First-principles data

Task: estimate the r²SCAN result for chalcopyrite LiGaTe2 (I-42d).
Answer: V/N 30 Å3/atom

Task: estimate the LDA result for ordered Ga0.5Al0.5As0.5Sb0.5 (P3m1, No. 156).
Answer: V/N 25 Å3/atom

Q: What does rigid-ion Morse (force field) give for Ba3SrSn4O12 (Pmm2) (remark: doubtful)?
A: The V/N is 14 Å3/atom.

Task: estimate the PBE result for Bi4AuSn4Cu (C2, No. 5).
Answer: V/N 28 Å3/atom

Task: estimate the MACE-MPA-0 (machine-learned potential) result for ordered Cd0.5Zn0.5O (R3m, No. 160).
Answer: V/N 15 Å3/atom

Task: estimate the PET-MAD-S 1.6 (machine-learned potential) result for Al2CS (R-3m).
Answer: V/N 12 Å3/atom

Task: estimate the PBEsol result for VTiO4 (Pc, No. 7).
Answer: V/N 10 Å3/atom

Task: estimate the SevenNet-l3i5 (machine-learned potential) result for ScZn2Te3H (P-6m2).
Answer: V/N 21 Å3/atom

Q: What does PBEsol give for Ag4I3Br (Pm-3m)?
A: The V/N is 26 Å3/atom.

Task: estimate the PET-OMat-S (machine-learned potential) result for Au3Ni2Fe3 (P2/m, No. 10).
Answer: V/N 14 Å3/atom

Q: What does PBEsol give for Bi2O2Te (I4/mmm, No. 139)?
A: The V/N is 20 Å3/atom.

Q: What does SevenNet-0+D3(BJ) (machine-learned potential) give for O3-NaRhO2 (R-3m)?
A: The V/N is 11 Å3/atom.
Measurements on it find a volume of 10.75 Å³/atom (diffraction).

Q: What does PW91 give for ordered PbTe0.5S0.5 (P4/mmm, No. 123)?
A: The V/N is 31 Å3/atom.

Q: What does PET-OMAD-S+D3(BJ) (machine-learned potential) give for ordered Mg0.375Cd0.625S (Pm, No. 6)?
A: The V/N is 23 Å3/atom.

Task: estimate the PET-OMAD-S (machine-learned potential) result for CsI3 (Pnma).
Answer: V/N 46 Å3/atom
Experimentally, it has a volume of 47.45 Å³/atom (diffraction).

Q: What does PET-MAD-S 1.6 (machine-learned potential) give for ordered Mg0.5Cd0.5 (Amm2, No. 38)?
A: The V/N is 21 Å3/atom.
In experiments on Mg0.5Cd0.5 (Pmma), the volume is 21.31 Å³/atom (diffraction).

Task: estimate the PET-OMat-S (machine-learned potential) result for MoWTaP3 (P3m1, No. 156).
Answer: V/N 15 Å3/atom

Task: estimate the r²SCAN result for PbSnGe2 (Pm, No. 6).
Answer: V/N 30 Å3/atom

Q: What does PET-OMat-S (machine-learned potential) give for ordered Mg0.25Zn0.75Te (P-43m, No. 215)?
A: The V/N is 31 Å3/atom.

Q: What does PET-MAD-S 1.6 (machine-learned potential) give for FeTaP (Pnma, No. 62)?
A: The V/N is 12 Å3/atom.

Q: What does PBE give for Pb3SiGe4 (P-43m, No. 215)?
A: The V/N is 30 Å3/atom.

Task: estimate the PBEsol result for SeS (P4/mmm, No. 123).
Answer: V/N 19 Å3/atom

Q: What does MACE-MPA-0+D3(BJ) (machine-learned potential) give for MnCa3O4 (C2/m, No. 12)?
A: The V/N is 13 Å3/atom.

Task: estimate the MACE-MPA-0 (machine-learned potential) result for ordered Hf0.5Zr0.5SiO4 (Pm, No. 6).
Answer: V/N 11 Å3/atom